DFT results

γ-GaSe (space group R3m), -0.8% biaxial strain in the (0001) plane | SevenNet-0+D3(BJ) (machine-learned potential) | volume 24.5 Å³ per atom; vs lab value: unstrained GaSe (P63/mmc): volume = 24.24 Å³/atom (diffraction)
Al3P2As (space group P3m1) | PBEsol+D3(BJ) | volume 20.8 Å³ per atom
Cd2Hg3ZnTe6 (space group P3m1), P3m1 order with 20% unlike pairs | Stillinger-Weber (force field) | volume 32.8 Å³ per atom
In2GaAlSb4 (space group P-42m) | MACE-MPA-0 (machine-learned potential) | volume 32.8 Å³ per atom
Ga2 La1 (space group No. 191), (0001) in-plane biaxial strain of +0.5% | DFT-PBEsol | volume 23.4 Å³ per atom; vs lab value: unstrained Ga2 La1 (P6/mmm): volume = 23.72 Å³/atom (293 K, diffraction)
Al1 N2 Nb1 (space group No. 156), pressurized to 12 GPa | DFT-PBEsol | volume 11.2 Å³ per atom
Au3 In4 Sn2 (space group No. 164) | SCAN | volume 23.3 Å³ per atom
Ir6 Pt1 (space group No. 166), +1% strain applied along the [0001] axis | PET-OMat-S (machine-learned potential) | volume 14.7 Å³ per atom